Crystal  Space group  Case  Method  Remark  Result  experiment
WMoSSe₃  Cm, No. 8  -1.6% biaxial strain in the (100) plane  PET-OMat-S+D3(BJ) (machine-learned potential)  -  E_strained − E_unstrained 7.197 meV per atom; average in-plane normal stress (+ tensile, − compressive) -3.802 GPa  -
wurtzite cadmium(II) selenide  -  -  r²SCAN  -  mean atomic volume 28.8 Å³/atom  volume 28.05 Å³/atom (diffraction)
β-silver orthovanadate  -  -  r²SCAN+D3(BJ)-ATM  doubtful: it includes the strain energy of another functional's geometry  formation energy per atom -1.22 eV per atom  -
Cs₄HFBr₂  Cmmm, No. 65  on the lattice of Cs4HFI2  GGA-PBE  -  calculated bandgap energy 2.80 eV  -
TiTaW2  Pmmm  -  PET-OMAD-S (machine-learned potential)  -  wavenumber of the lowest-lying optical phonon at the Brillouin zone centre (negative if imaginary) 114.2 cm^-1  -
Ti₅Cr₂N₇  C2/m, No. 12  C2/m order with 38% unlike pairs  r²SCAN  -  net spin moment 0.26 μB/atom  -
InGaAs₂  P-4m2, No. 115  on the lattice of InGaSb2  GGA-PBE  -  wavenumber of the lowest-lying optical phonon at the Brillouin zone centre (negative if imaginary) 63.80 cm^-1  -
ScTaAs₂I₂  Pm, No. 6  at 1 GPa  PET-MAD-S 1.6+D3(BJ) (machine-learned potential)  -  mean atomic volume 27.1 Å³/atom  -